compound	space group	theory	incompressibility [GPa]	experiment
Nd3HgHf3SbO14	P3121	DFT-r2SCAN	176	-
monoclinic ZrLu2S5	C2/m	r2SCAN+rVV10	49	-
monoclinic Sc4N3	C2/c	DFT-r2SCAN	159	-
Y3SnN4	Pm-3m	DFT-r2SCAN	156	-
monoclinic MoTeCl3O2F3	Cm	r2SCAN+rVV10	20	-
orthorhombic Ru2Ta3	Cmmm	DFT-r2SCAN	254	-
alpha-cristobalite germanium oxide	P41212	DFT-r2SCAN	20	GeO2 (argutite, P42/mnm): bulk modulus 258 GPa (isothermal)
tetragonal Al2PS	P4/mmm	DFT-r2SCAN	100	-
Mo3Te2Se4	Cm	r2SCAN+rVV10	43	-
KTlIn2TeSe3	P4/mbm	r2SCAN+rVV10	27	-
monoclinic SnPtO4	P2/m	DFT-r2SCAN	214	-
rhombohedral In5Tl6AuCs8	R-3c	r2SCAN+rVV10	12	-
monoclinic In2ZnSiN4	Pc	DFT-r2SCAN	171	-
LaInBiSb	C2/m	r2SCAN+rVV10	55	-
orthorhombic Ni5Fe	Cmmm	DFT-r2SCAN	213	-
PbGeAsO6	P312	r2SCAN+rVV10	151	-
monoclinic As2SeS2	C2/c	r2SCAN+rVV10	18	-
tetragonal PtBeS2	P-4m2	DFT-r2SCAN	116	-
orthorhombic Pa3ThC4	Cmmm	DFT-PBEsol	168	-
monoclinic B3ON2H	Cm	r2SCAN+rVV10	53	-
monoclinic MgTeBr	P2/m	r2SCAN+rVV10	41	-
orthorhombic Ga3In2O6N	Imm2	DFT-r2SCAN	93	-
PbO	R3	DFT-r2SCAN	21	PbO (phase not stated): bulk modulus 23.1 GPa
rhombohedral Sn2AsTe	R-3m	r2SCAN+rVV10	59	-
α-V2O5	Pmmn	r2SCAN+U+rVV10	79	bulk modulus 50 GPa
tetragonal ZrPd2S4	I41/a	DFT-r2SCAN	118	-
trigonal BiTe (bismuth monotelluride)	P-3m1	r2SCAN+rVV10	32	-
LaScGaN3	Cc	DFT-r2SCAN	137	-
ScZr3CN3	Pm-3m	DFT-r2SCAN	245	-
orthorhombic Ca3P2F4	Pmm2	DFT-r2SCAN	71	-
cubic GaNi12Co3	Im-3m	DFT-r2SCAN	213	-
AgCuO2	P2/m	r2SCAN+U	127	AgCuO2 (C2/m): bulk modulus 118.2 GPa (high-pressure X-ray powder diffraction to 36 GPa)